Computed values

formula, space group, system, theory, remark, result, measured
AgIn₂BiS₂, I4̄m2, -, r²SCAN, -, volume 28.8 Å³/atom, -
MgAl2SiO6, R-3, -, HSE, doubtful: it includes the strain energy of another functional's geometry, formation energy -2.88 eV/atom, -
Ca₂Zn₄B₄ON, Cmmm, -, HSE, -, volume 12.4 Å³/atom, -
PtZn₂, P3̄m1, on the lattice of PtAu2, GGA-PBEsol, without LO-TO splitting, highest zone-center phonon 133 cm-1, -
SiS₂ (silicon disulfide), P3₂21, -, N12-SX, -, theoretical smallest direct gap 3.800 eV, -
MoSTe, Cm, "+3% uniaxial strain along [010], other dimensions held", rVV10, -, "energy relative to the unstrained cell 8.790 meV/atom; uniaxial stress, positive in tension 3.955 GPa", -
CsKRb₂Mg₄Bi₄, I4mm, on the lattice of CsKRb2Mg4Sb4, GGA-PBEsol, without LO-TO splitting, highest zone-center phonon 255 cm-1, -
TaTi₅C₃, P31m, -, HSEsol, -, volume 12.9 Å³/atom, -
LuAgOSe, P4/nmm, -, GGA-PBEsol, -, elastic constant C33 117.9 GPa; elastic constant C44 26.68 GPa; Poisson's ratio (Hill average) 0.312; longitudinal speed of sound in a polycrystal 3.938 km/s; transverse speed of sound in a polycrystal 2.059 km/s; elastic Debye temperature 265.9 K, -
delafossite ScCuO₂, R3̄m, -, HSE, -, theoretical band gap 3.63 eV, "optical gap 3.88 eV (3-layer polytype, powder, UV-vis absorption spectra)"
MgCdS₂, P4̄m2, -2.4% biaxial strain in the (001) plane, PBEsol+D3(BJ), -, "energy relative to the unstrained cell 3.999 meV/atom; mean in-plane stress, positive in tension -1.192 GPa", -
Ga₃Al₂AsSb₄, Imm2, -, r²SCAN, -, volume 27.8 Å³/atom, -
Y₂C₃N₆, C2/m, -1.5% biaxial strain in the (001) plane, GGA-PBEsol, -, lowest optical phonon at the zone centre (negative if imaginary) 112.5 cm⁻¹, -
Cd₂Zn₃S₃Se₂, Imm2, -, MACE-MPA-0+D3(BJ) (machine-learned potential), -, lowest optical phonon at the zone centre (negative if imaginary) 36.39 cm⁻¹, -
Li₂Te (lithium telluride), P4/nmm, -, HSE, -, theoretical band gap 2.67 eV, -
V₅Mo, P3̄m1, +1.2% biaxial strain in the (0001) plane, WC, -, density of states within about 0.2 eV of the Fermi level 1.418 states/eV per atom, -
Nb₃CuAu₂Zn₆, Cmmm, -, GGA-PBEsol, -, longitudinal speed of sound in a polycrystal 4.637 km/s; transverse speed of sound in a polycrystal 2.296 km/s; elastic Debye temperature 311.4 K, -
AlB₄N₅, I4̄m2, -, GFN1-xTB (tight binding), -, shear modulus (Hill average) 222.5 GPa; Young's modulus (Hill average) 534.2 GPa; elastic constant C11 669.8 GPa; elastic constant C12 65.26 GPa; elastic constant C13 165.0 GPa, -
PbAl₂ZrO₆, P3̄m1, -, GGA-PBEsol, -, bulk modulus 162 GPa, -
In₄NPAs₂, P3m1, +3% biaxial strain in the (10-10) plane, WC, -, density of states within about 0.2 eV of the Fermi level 0.120 states/eV per atom, -
Pb₆SSe₃Te₂, C2/m, -, GGA-PBEsol, -, bulk modulus 51 GPa, -
NaBa₂TaO₅, Immm, -, DD-RSH-CAM, -, theoretical band gap 5.75 eV, -
ScGaN₂, P3̄m1, -, PET-OMAD-S (machine-learned potential), -, volume 10.3 Å³/atom, -
Al₂PAs, P4̄m2, -, GGA-PBEsol, -, volume 21.7 Å³/atom, -